DFT results

When monoclinic WTeS (space group C2/m) is calculated with PBE+D3(BJ), the average volume per atom is 21.0 A^3/atom.

When 4H-Ag (space group P63/mmc) is calculated with PBE, the average volume per atom is 17.9 A^3/atom. Experiment gives it a volume of 18.04 Å³/atom (diffraction).

When Na3P (space group Immm) is calculated with revPBE+D3, the average volume per atom is 20.9 A^3/atom. Experiment gives Na3P (P63/mmc) a volume of 23.32 Å³/atom (165 K, diffraction).

We ran PBE+D3(BJ) on monoclinic AlTaTe4 (space group P2/m) and found that its average volume per atom is 27.1 A^3/atom.

We ran SevenNet-0 (machine-learned potential) on rhombohedral KO3Br (space group R3m) and found that its average volume per atom is 18.5 A^3/atom. Experimentally, it has a volume of 16.95 Å³/atom (diffraction).

When rock salt ScS (space group Fm-3m) is calculated with PET-OMAD-S (machine-learned potential), the average volume per atom is 17.0 A^3/atom. Measurements on ScS (Fm-3m) find a volume of 17.23 Å³/atom (diffraction).

We ran PBEsol on tetragonal ordered Ba0.5Sr0.5TiO3 (space group P4/mmm) and found that its average volume per atom is 12.2 A^3/atom.

When cubic Cr6Cu2CN (space group Fm-3m) is calculated with MACE-MPA-0 (machine-learned potential), the average volume per atom is 10.9 A^3/atom.

We ran MACE-MPA-0 (machine-learned potential) on L12 Fe3Ni and found that its average volume per atom is 11.6 A^3/atom.

When low quartz (SiO2) is calculated with MACE-MPA-0+D3(BJ) (machine-learned potential), the average volume per atom is 12.6 A^3/atom. In experiments on it, the volume is 12.56 Å³/atom (diffraction).

We ran PET-OMAD-S (machine-learned potential) on hexagonal WN (space group P63mc) and found that its average volume per atom is 11.5 A^3/atom. Experimentally, WN (P-6m2) has a volume of 10.23 Å³/atom (diffraction).

We ran SevenNet-l3i5 (machine-learned potential) on orthorhombic TiNiGe (space group Pnma) and found that its average volume per atom is 14.0 A^3/atom.

When hexagonal Na3Bi (space group P63/mmc) is calculated with LDA, the average volume per atom is 28.8 A^3/atom.

When α-GeTe is calculated with MACE-MPA-0 (machine-learned potential), the average volume per atom is 28.6 A^3/atom. In experiments on GeTe (Fm-3m), the volume is 26.81 Å³/atom (diffraction).

We ran PBEsol on B2 NiAl and found that its average volume per atom is 11.7 A^3/atom. In the lab, it shows a volume of 11.96 Å³/atom (diffraction).

When orthorhombic CoNiB (space group Ima2) is calculated with PBEsol, the average volume per atom is 8.4 A^3/atom.

When tetragonal BaH2GeO4 (space group I-42d) is calculated with PBEsol, the average volume per atom is 12.5 A^3/atom.

We ran MACE-MPA-0+D3(BJ) (machine-learned potential) on orthorhombic ordered Mg0.5Zn0.5S0.75Se0.25 (space group Amm2) and found that its average volume per atom is 21.8 A^3/atom.

We ran PBEsol on orthorhombic ordered Hf0.5Ti0.5N (space group Pmmn) and found that its average volume per atom is 10.4 A^3/atom.

We ran PET-OMAD-S (machine-learned potential) on cubic In (space group Fm-3m) and found that its average volume per atom is 25.6 A^3/atom. Experiment gives In (I4/mmm) a volume of 26.02 Å³/atom (diffraction).

When hexagonal LaCl3 (space group P63/m) is calculated with r2SCAN, the average volume per atom is 26.8 A^3/atom.

We ran MACE-MPA-0 (machine-learned potential) on hexagonal NbC (space group P63/mmc) and found that its average volume per atom is 13.2 A^3/atom. Experimentally, NbC (Fm-3m) has a volume of 11.16 Å³/atom (diffraction).

When rhombohedral CoPd (space group R-3m) is calculated with SevenNet-0 (machine-learned potential), the average volume per atom is 13.5 A^3/atom.

We ran PBE on monoclinic AlGa2B3P6 (space group Cm) and found that its average volume per atom is 16.1 A^3/atom.